Simulation summary

Task: estimate the OFR2 result for MgPb3Se2Te2 (space group #160).
Answer: cell volume per atom 28.9 Å3/atom

Q: What does DFT-HSE06 give for CoGe2 (space group #225)?
A: The cell volume per atom is 14.4 Å3/atom.

Q: What does LAK give for Br4In2Se (space group #139)?
A: The cell volume per atom is 37.1 Å3/atom.

Task: estimate the DFT-PBEsol result for As4BaMg2Sr3 (space group #8).
Answer: cell volume per atom 29.0 Å3/atom

Task: estimate the SCAN+rVV10 result for GaMn (space group #63).
Answer: cell volume per atom 14.2 Å3/atom

In the lab, unstrained Ru (P63/mmc) shows a volume of 13.57 Å³/atom (diffraction).
Q: What does GFN1-xTB (tight binding) give for hexagonal close-packed Ru (+2% axial strain in the [1-100] direction)?
A: The cell volume per atom is 14.2 Å3/atom.

Task: estimate the DFT-r2SCAN result for CdS2Sn (space group #12) (biaxially strained by -1.2% in the (001) plane).
Answer: cell volume per atom 22.2 Å3/atom

Q: What does DFT-PBEsol give for CuIrNbPt (space group #47)?
A: The cell volume per atom is 14.4 Å3/atom.

As measured, unstrained O2Sr (I4/mmm) has a volume of 13.76 Å³/atom (diffraction).
Task: estimate the SevenNet-l3i5 (machine-learned potential) result for O2Sr (space group #63) (-1% axial strain in the [100] direction).
Answer: cell volume per atom 17.6 Å3/atom

Q: What does DFT-PBEsol give for BCIn2Ir2Ni4 (space group #139)?
A: The cell volume per atom is 12.4 Å3/atom.

Task: estimate the DFT (LDA) result for CdMgS3TeZn2 (space group #8).
Answer: cell volume per atom 23.0 Å3/atom

Q: What does DFT (LDA) give for Mg4SeTe3 (space group I-42m)?
A: The cell volume per atom is 30.6 Å3/atom.

Experiment gives unstrained Pd2Ta (Immm) a volume of 15.36 Å³/atom (diffraction).
Task: estimate the DFT-HSE06 result for Pd2Ta (space group #71) (biaxially strained by +3.6% in the (001) plane).
Answer: cell volume per atom 16.2 Å3/atom

Q: What does DFT-PBEsol give for Cl6KV (space group #216)?
A: The cell volume per atom is 27.6 Å3/atom.

Q: What does GFN1-xTB (tight binding) give for AlB4N3P2 (space group R3m) (-1% biaxial strain in the (0001) plane)?
A: The cell volume per atom is 9.3 Å3/atom.

Task: estimate the r2SCAN+rVV10 result for ordered GeS1.5Se0.5 (space group #6) (biaxially strained by -2% in the (100) plane).
Answer: cell volume per atom 20.1 Å3/atom

Measurements on PbSnO3 (Fd-3m) find a volume of 15.39 Å³/atom (diffraction).
Q: What does r2SCAN+rVV10 give for PbSnO3 (space group C2/m)?
A: The cell volume per atom is 14.8 Å3/atom.

Task: estimate the DFT-r2SCAN result for BBe2F2FrO3 (space group #155).
Answer: cell volume per atom 14.1 Å3/atom

In experiments on unstrained FeS (P4/nmm), the volume is 16.98 Å³/atom (diffraction).
Q: What does HSE06+D3(BJ) give for FeS (space group #129) (+1% axial strain in the [100] direction)?
A: The cell volume per atom is 14.8 Å3/atom.

Q: What does DFT-PBEsol give for Al2N4SnZn (space group #82)?
A: The cell volume per atom is 11.8 Å3/atom.

In experiments on K2GeAs2 (Ibam), the volume is 30.58 Å³/atom (diffraction).
Task: estimate the DFT-HSE06 result for K2GeAs2 (space group Ibam).
Answer: cell volume per atom 31.2 Å3/atom

Q: What does DFT-HSE06 give for AsB5PSb3 (space group #160) (biaxially strained by +1.5% in the (10-10) plane)?
A: The cell volume per atom is 16.1 Å3/atom.

Q: What does DFT-r2SCAN give for Ge2Si (space group Imma)?
A: The cell volume per atom is 21.8 Å3/atom.

Q: What does DFT-PBEsol give for ZrMn2O6 (space group P-31m) (at 7.5 GPa) (remark: not the ground state)?
A: The cell volume per atom is 9.9 Å3/atom.

Task: estimate the DFT-r2SCAN result for CuNi2Zr (space group #123).
Answer: cell volume per atom 13.6 Å3/atom

Task: estimate the DFT (LDA) result for Cu2HgSe4Ti (space group #121).
Answer: cell volume per atom 22.3 Å3/atom

Q: What does SevenNet-0 (machine-learned potential) give for Mg5Se2Te3 (space group I-4m2)?
A: The cell volume per atom is 31.3 Å3/atom.

Experimentally, Mg2Si (Fm-3m) has a volume of 21.34 Å³/atom (diffraction).
Q: What does DFT-HSE06 give for Mg2Si (space group #225)?
A: The cell volume per atom is 21.1 Å3/atom.

Task: estimate the DFT-HSE06 result for HgSe2Sn (space group #123).
Answer: cell volume per atom 25.1 Å3/atom

Task: estimate the DFT-PBEsol result for RuTiV2 (space group #216).
Answer: cell volume per atom 13.5 Å3/atom

As measured, AgC2N3 (Pnma) has a volume of 14.53 Å³/atom (diffraction).
Task: estimate the DFT-PBEsol result for AgC2N3 (space group #62).
Answer: cell volume per atom 15.3 Å3/atom

Q: What does HISS give for Zr2AlIn (space group I4/mmm)?
A: The cell volume per atom is 20.5 Å3/atom.